Task: estimate the PBE+D2 result for the (110) face of CoFe in Pm-3m, cubic (9.9 Å film) (remark: doubtful: it includes the strain energy of another functional's geometry).
Answer: surface energy σ 2.99 J/m^2

Q: What does PBEsol give for the neutral point defect $\mathrm{V_{O}}$ (next to 1 Ge and 2 Si) in ordered Ge$_{0.5}$Si$_{0.5}$O$_2$ in P2$_1$/c, monoclinic (36-atom cell)?
A: The average outward displacement of the defect's nearest neighbors is -0.035 Å and the maximum host-atom displacement is 0.307 Å.

Task: estimate the LDA result for the (100) surface of orthorhombic ZnGeN2 in Pna21 (8.2 Å film).
Answer: conduction band minimum below the vacuum level 4.72 eV

Task: estimate the BLYP result for the point defect $\mathrm{Nb_{Hf}}$ in hafnia (HfO$_2$) in Pca2$_1$, orthorhombic (25% Nb).
Answer: net spin magnetization integrated over the cell 1 μ_B and highest spin moment of any atom 0.441 μ_B

Q: What does PBEsol give for the (110) face of rock-salt rubidium hydride in Fm-3m, cubic (12.6 Å film)?
A: The surface energy σ is 0.27 J/m^2.

Task: estimate the PBE result for ordered In$_{1.25}$Ga$_{0.75}$O$_3$ in P1, triclinic.
Answer: volume 11.6 Å³/atom

Task: estimate the GFN1-xTB (tight binding) result for InGa$_2$As$_3$ in I-4m2, tetragonal.
Answer: volume 24.6 Å³/atom

Q: What does PBE give for CdMnTe$_2$ in P-3m1, trigonal (remark: without LO-TO splitting)?
A: The highest phonon wavenumber at q = 0 (without LO–TO splitting) is 149 cm^-1.

Q: What does r2SCANh give for a neutral Cu interstitial in Pb2SnI6 in P-3m1 (36-atom cell)?
A: The computed largest energy gap near the Fermi level is 2.173 eV and the computed highest occupied to lowest unoccupied eigenvalue gap is 0.000 eV.

Q: What does PBE give for Ga$_4$P$_3$N in P-43m, cubic (remark: doubtful: it includes the strain energy of another functional's geometry)?
A: The formation energy is -0.24 eV atom⁻¹.

Task: estimate the PBE result for ordered Ba$_{0.5}$Sr$_{0.25}$Ca$_{0.25}$TiO$_3$ in I4/mmm, tetragonal (remark: doubtful).
Answer: directional harmonic mean hole mass ⟨1/m$_h$*⟩⁻¹ 1.163 mₑ

Q: What does PET-OMat-S (machine-learned potential) give for iron diselenide (FeSe$_2$) in Pa-3, cubic?
A: The volume is 16.0 Å³/atom.
In experiments on FeSe2 (Pnnm), the volume is 16.48 Å³/atom (50 K, diffraction).

Q: What does PBE give for AlB3Sb3As in R3m (remark: doubtful: it includes the strain energy of another functional's geometry)?
A: The ΔH$_{mix}$ relative to AlB$_3$Sb$_4$ (P-43m) and AlB$_3$As$_4$ (P-43m) is 31.43 meV per atom.

Q: What does PBEsol give for magnesium metavanadate (MgV$_2$O$_6$) in Amm2, orthorhombic?
A: The volume is 14.9 Å³/atom.
Experiment gives MgV2O6 (C2/m) a volume of 11.28 Å³/atom (diffraction).

Task: estimate the PBE result for a sheet of Sn2GeTe2Se4.
Answer: formation energy -0.17 eV atom⁻¹

Task: estimate the r2SCAN result for W$_2$As$_3$ in C2/m, monoclinic.
Answer: average DOS within approximately ±0.4 eV of the Fermi level 0.361 states/eV per atom

Task: estimate the PBE result for the (100) surface of Fe2GeSi in P21 (13.7 Å film).
Answer: average DOS within approximately ±0.2 eV of the Fermi level 0.918 states/eV per atom, spin polarization around the Fermi energy -50.96 % and highest spin moment of any atom 2.004 μ_B

Q: What does rSCAN give for ordered Cd$_{0.5}$Hg$_{0.25}$Zn$_{0.25}$S in Amm2, orthorhombic (remark: doubtful: it includes the strain energy of another functional's geometry)?
A: The ΔH$_{mix}$ relative to Cd$_3$ZnS$_4$ (Amm2) and Hg$_3$ZnS$_4$ (Amm2) is 2.427 meV per atom.

Task: estimate the PET-MAD-S 1.6 (machine-learned potential) result for the (110) face of ordered In$_{0.5}$Ga$_{0.5}$Se in P4/mmm, tetragonal (5.7 Å film).
Answer: surface energy σ 0.21 J/m^2

Task: estimate the r2SCAN result for the (001) face of titanium dioxide (TiO$_2$) in Pnma, orthorhombic (4.5 Å film).
Answer: computed band-gap energy 2.55 eV
In the lab, bulk TiO2 (I41/amd) shows an optical gap of 3.2 eV (the edge, not the first allowed direct transition, at room temperature, by optical absorption).

Q: What does PBE give for the (11-20) face of Ti$_4$Al$_2$CN in P-3m1, trigonal (4.5 Å film)?
A: The surface energy σ is 2.30 J/m^2.

Task: estimate the rVV10 result for a neutral C vacancy (site 1 of 4) in Sn5C4Ge in Cm (30-atom cell, from the pure elements) (remark: doubtful: a reported test of magnetic order or of stability may not show what is said of it).
Answer: formation energy -2.58 eV

Q: What does PBEsol give for Pt2Bi3P in P21?
A: The formation energy is -0.24 eV atom⁻¹.

Task: estimate the LDA result for the (11-20) face of CuPt-type In$_{0.5}$Ga$_{0.5}$P (6.0 Å film).
Answer: computed smallest direct gap 0.633 eV
In the lab, bulk In0.5Ga0.5P (CuPt-ordered, R3m) shows a band gap of 1.85 eV (298 K, ordered alloy, smallest gap observed).